Calculated properties

r2SCAN+rVV10 run on Pb2PoTe (#166) finished: volume = 35 Å³/atom
r2SCAN+rVV10 run on Ag2HgGeTe3S (Cm) finished: volume = 29 Å³/atom
r²SCAN run on ZnMg3O4 (#31) finished: volume = 12 Å³/atom
r2SCAN+U run on CrInF6 (#148) finished: volume = 13 Å³/atom
r²SCAN run on Mo2NiB2 (Immm) finished: volume = 10 Å³/atom; vs lab value: volume = 10.23 Å³/atom (diffraction)
r²SCAN run on In2SrP2 (#194) finished: volume = 26 Å³/atom; vs lab value: volume = 25.86 Å³/atom (90 K, diffraction)
r²SCAN run on tetragonal WCaSr2O6 finished: volume = 14 Å³/atom; vs lab value: WCaSr2O6 (P21/c): volume = 13.84 Å³/atom (293 K, diffraction)
r2SCAN+rVV10 run on BaN6 (#11) finished: volume = 16 Å³/atom
r²SCAN run on Pu2Si3 (#69) finished: volume = 22 Å³/atom
r²SCAN run on Fe2NdGe2 (#139) finished: volume = 18 Å³/atom
PBEsol run on CrTiC2 (#166) finished: volume = 9 Å³/atom
r2SCAN+rVV10 run on Cd2MgSe3 (#44) finished: volume = 28 Å³/atom
r²SCAN run on Co4TaYB4 (#123) finished: volume = 11 Å³/atom
r²SCAN run on NiAsO3 (#162) finished: volume = 12 Å³/atom
r²SCAN run on PdTh (#62) finished: volume = 24 Å³/atom; vs lab value: volume = 24.25 Å³/atom (diffraction)
r²SCAN run on RuTiSi (#8), nonmagnetic calculation finished: volume = 14 Å³/atom; vs lab value: RuTiSi (Ima2): volume = 14.16 Å³/atom (diffraction)
r2SCAN+rVV10 run on Sr4CaTe5 (I4/m) finished: volume = 36 Å³/atom
r²SCAN run on TlMgSm (#189) finished: volume = 26 Å³/atom; vs lab value: volume = 25.92 Å³/atom (diffraction)
r²SCAN run on AlAgSiO4 (#161) finished: volume = 18 Å³/atom
r²SCAN run on MoTaN (#129) finished: volume = 12 Å³/atom; vs lab value: volume = 12.34 Å³/atom (diffraction)
HSE06 run on CuIn5Se4S4 (P-42m) finished: volume = 27 Å³/atom
r2SCAN+rVV10 run on ZnCu2GeTe3Se (#8) finished: volume = 25 Å³/atom
r2SCAN+rVV10 run on β-GaS (P63/mmc) finished: volume = 22 Å³/atom; vs lab value: volume = 21.57 Å³/atom (diffraction)
vdW-DF-cx run on Ga3CuHf2 (#8) finished: volume = 16 Å³/atom